At the DFT (LDA) level, SnMoSe$_{4}$ (P-3m1) (at 1 GPa) shows an electronic density of states near the Fermi level (within about 0.4 eV) of 0.298 states/eV per atom.
At the DFT-r2SCAN level, CoPdNiSi$_{6}$ (Imm2) (uniaxial strain ∥ [010]: +0.8%) shows an electronic density of states near the Fermi level (within about 0.2 eV) of 0.141 states/eV per atom, an energy difference ΔE with respect to the unstrained lattice of 0.272 meV/atom and an axial stress under uniaxial loading (tensile positive) of 0.815 GPa.
According to MACE-MPA-0+D3(BJ) (machine-learned potential), Pb$_{3}$ZrTi$_{2}$O$_{9}$ (P4/mmm) has a volume of 13.1 Å^3/atom.
According to DFT-PBE, HgSiN$_{2}$ (Pna2$_{1}$) (at 2.5 GPa) has an enthalpy with the I-42d phase taken as zero of 6.08 meV/atom.
According to GFN1-xTB (tight binding), a sheet of W2Se3S (+2% biaxial strain in its plane) has a lowest zone-center optical phonon frequency (negative if imaginary) of 86.06 1/cm.
According to PET-OMat-S (machine-learned potential), PdCo (P3m1) has a ΔH$_{f}$ of 0.04 eV/atom.
According to DFT-PBEsol, Pb$_{2}$ZrNbO$_{6}$ (P4mm) (remark: doubtful: it includes the strain energy of another functional's geometry) has a ΔH$_{f}$ of -2.28 eV/atom.
At the DFT-r2SCAN level, Li$_{2}$Ti$_{7}$Cr$_{2}$O$_{19}$ (C2/m) shows a maximum atom-resolved spin moment of 2.130 μ_B.
At the DFT-PBE level, NiSi2 (Fm-3m) (remark: without LO-TO splitting) shows a maximum zone-center phonon frequency (no LO-TO splitting) of 313 1/cm.
According to non-SCC DFTB (tight binding), SiO$_{2}$ (C2/c) (uniaxial strain ∥ [010]: -1.5%) has an energy difference ΔE with respect to the unstrained lattice of 0.396 meV/atom and an axial stress under uniaxial loading (tensile positive) of -0.610 GPa.
At the DFT-PBEsol level, hexagonal CdSe shows a volume of 28.2 Å^3/atom. Experimentally, CdSe (P63mc) has a volume of 28.05 Å³/atom (diffraction).
At the DFT-PBE level, CuCoAl$_{2}$ (P4/mmm) (remark: doubtful) shows a Fermi-surface average of v$_{F}$ of 5.984 10⁵ m/s.
According to DFT-r2SCAN, TiSi$_{3}$O$_{8}$ (C2/m) (at the lattice parameters of GeSi$_{3}$O$_{8}$) has an average nearest-neighbor distance ⟨d$_{NN}$⟩ of 1.768 Å and a ⟨d⟩ from the Ti site to its 6 NNs of 1.906 Å.
According to PBE+D3, KNaH2Te2 (Pm) (+3.6% uniaxial strain along [010]) has a directional harmonic mean hole mass ⟨1/m$_{h}$*⟩⁻¹ of 0.643 m₀.
At the rigid-ion Morse (force field) level, clinoenstatite-type MgGeO$_{3}$ (uniaxial strain ∥ [001]: +3%) shows an energy difference ΔE with respect to the unstrained lattice of -3.441 meV/atom and an axial stress under uniaxial loading (tensile positive) of -1.980 GPa.
At the PET-OMat-S (machine-learned potential) level, Zr4C3N (Pm-3m) shows a volume of 12.8 Å^3/atom.
At the DFT-PBEsol level, LaPb$_{3}$ (Pm-3m) shows a volume of 29.0 Å^3/atom. Experimentally, it has a volume of 30.16 Å³/atom (diffraction).
At the PET-OMAD-S (machine-learned potential) level, LaZn$_{2}$ (Imma) (under biaxial strain of +1.6% in the (001) plane, other dimensions fixed) (remark: doubtful: it relaxed to a cell whose proportions differ from the given one's by over 8%) shows an energy difference ΔE with respect to the unstrained lattice of 4.581 meV/atom and a mean biaxial stress (tension positive) of 2.180 GPa.
According to PW91, CrMnB8 (C2/m) has an electronic density of states near the Fermi level (within about 0.2 eV) of 0.182 states/eV per atom.
According to DFT-PBE, CuCo$_{7}$ (P4/mmm) has a net magnetic moment μ of 1.43 Bohr magnetons per atom.
According to GFN1-xTB (tight binding), WMoS$_{2}$Se$_{2}$ (Pm) has a volume of 17.9 Å^3/atom.
According to PBE+U, NaYMn$_{2}$O$_{6}$ (Pmn2$_{1}$) has a unit cell dimension a of 7.487 Å, a lattice parameter b of 5.400 Å and a cell parameter along the c axis of 5.249 Å.
At the DFT-PBEsol level, ordered Sn$_{0.375}$Si$_{0.125}$Ge$_{0.5}$ (R3) shows an electronic density of states near the Fermi level (within about 0.2 eV) of 0.334 states/eV per atom.
According to PBE+D3(BJ), BiSb3Te6 (R3m) (+2.4% uniaxial strain along [1-100], other dimensions held) has a computed electronic band gap of 0.00 eV. In the lab, unstrained BiSb3Te6 (alloy, R-3m) shows a band gap of 0.17 eV (FTIR absorption edge).
According to DFT-r2SCAN, Fe$_{3}$C$_{2}$ (Pnma) has an electronic density of states near the Fermi level (within about 0.4 eV) of 0.532 states/eV per atom, a spin polarization ratio near the Fermi energy of -28.83 % and a maximum atom-resolved spin moment of 2.252 μ_B.
According to DFT (LDA), Pd$_{2}$AgLi (Fm-3m) (at the lattice parameters of Pd$_{2}$AgCu) has a computed electronic band gap of 0.00 eV.
According to MACE-MPA-0 (machine-learned potential), AlInGa2O6 (R3) has a volume of 10.4 Å^3/atom.
According to DFT-PBE, B2 PtTi (Pm-3m) has a volume of 16.0 Å^3/atom. Measurements on it find a volume of 16.26 Å³/atom (diffraction).
At the DFT (LDA) level, Rb$_{2}$GeSe$_{3}$ (C2/m) ((001) biaxial strain, ε = +3%) shows an electron effective mass m* of 0.92 m₀.
According to DFT-PBE, zinc-blende AlN has a computed E$_{g}$^dir of 3.946 eV. In experiments on AlN (F-43m), the smallest direct gap is 5.93 eV (film, spectroscopic ellipsometry).
At the MACE-MPA-0 (machine-learned potential) level, SrCrO$_{4}$ (I4$_{1}$/amd) shows a C$_{44}$ of 20.44 GPa, a Poisson's ratio (Hill) of 0.374, an isotropic aggregate V$_{P}$ of 4.658 km s⁻¹, a v$_{t}$ (polycrystal) of 2.087 km s⁻¹ and a Debye temperature from elastic constants of 277.2 K.
According to SevenNet-0 (machine-learned potential), Sr2CuWO6 (I4/m) (-1.5% uniaxial strain along [100]) has an energy difference ΔE with respect to the unstrained lattice of 1.263 meV/atom and an axial stress under uniaxial loading (tensile positive) of -2.099 GPa.